Calculated properties

formula & space group & case & expt. & theory & zero-frequency refractive index n(0) from HSE06 bands in the IPA & HSE06 independent-particle birefringence in the long-wavelength limit \\
\hline
TeO$_{2}$ & I4$_{1}$/amd & wavelength: 193 & TeO2 (P41212): refractive index 2.26 (at 633 nm); TeO2 (tellurite, Pbca): size of the birefringence 0.35 (single crystal, at 671 nm) & HSE06 with independent particles, at long wavelengths & 3.08 & 0.920 \\
trirutile Fe$_{2}$TeO$_{6}$ & - & wavelength: 193 & - & HSE06 with independent particles, at long wavelengths & 2.10 & 0.117 \\
Mn$_{3}$NbO$_{8}$ & P2 & wavelength: 193 & - & HSE06 with independent particles, at long wavelengths & 2.49 & 0.189 \\
Bi8SiF6 & P1 & wavelength: 193 & - & HSE06 with independent particles, at long wavelengths & 3.34 & 0.242 \\
BeZn3Al4Sb4Te4 & R3m & wavelength: 248 & - & HSE06 with independent particles, at long wavelengths & 2.85 & 0.008 \\
CsF$_{3}$ & R$\bar{3}$m & wavelength: 193 & - & HSE06 with independent particles, at long wavelengths & 1.79 & 0.951 \\
AgScO$_{2}$ & P2/c & wavelength: 193 & - & HSE06 with independent particles, at long wavelengths & 2.14 & 0.092 \\
Mg$_{2}$GeO$_{4}$ & Fd$\bar{3}$m & wavelength: 589 & refractive index 1.769 (powder, at 589 nm, grain immersion in white light) & HSE06 with independent particles, at long wavelengths & 1.72 & 0.000 \\